Computed values

hybrid DFT (HSE06) gives indium disilicate (In₂Si₂O₇) (Fd-3m) (at 15 gigapascals) a volume of 9 Å³/atom. When In2Si2O7 (C2/m) at ambient pressure is measured, the volume is 11.89 Å³/atom (300 K, diffraction).

r²SCAN+D3(BJ) predicts that LiTlO (C2/m) has a volume of 16 Å³/atom.

DFT (PBEsol) predicts that BaAl₂PbO₆ (R-3) has a volume of 15 Å³/atom.

PET-MAD-S 1.6 (machine-learned potential) predicts that Sc₃YN₂ (P6₃/mmc) (ε_biax = +2.4% in the (0001) plane) has a volume of 17 Å³/atom.

r²SCAN+D3(BJ) gives CdBi₂S₄ (R-3m) (+1.5% [1-100] uniaxial strain) a volume of 24 Å³/atom.

r²SCAN+D3(BJ) gives niobium pentafluoride (NbF₅) (P4/n) (at 6 gigapascals) a volume of 11 Å³/atom. In experiments on NbF5 (C2/m) at ambient pressure, the volume is 14.72 Å³/atom (diffraction).

DFT (PBEsol) gives RbNaCdTe₂ (P2/m) a volume of 35 Å³/atom.

r²SCAN+rVV10 predicts that TaP (I41md) (+1% uniaxial strain along [001]) has a volume of 16 Å³/atom.

MS1 predicts that TiFeAs (P-62m) has a volume of 13 Å³/atom.

PET-OMAD-S (machine-learned potential) predicts that HfZrTi₂Nb₄Ge₄ (Amm2) has a volume of 17 Å³/atom.

MACE-MPA-0 (machine-learned potential) gives hafnium titanate (HfTiO₄) (I-4m2) a volume of 13 Å³/atom.

r²SCAN+D3(BJ) gives Hf₂STe₃ (C2/m) (ε_biax = +2% in the (100) plane) a volume of 31 Å³/atom.

DFT (PBEsol) gives Cu₆GaSb (Pmm2) (at 10 gigapascals) a volume of 12 Å³/atom.

OFR2 predicts that Nb₅Mo₃ (P4/mmm) has a volume of 17 Å³/atom.

DFT (r2SCAN) predicts that MgPtGa (I4mm) has a volume of 16 Å³/atom.

DFT (PBEsol) predicts that ZrSiC₂ (P3m1) (ε_biax = -0.75% in the (0001) plane) has a volume of 13 Å³/atom.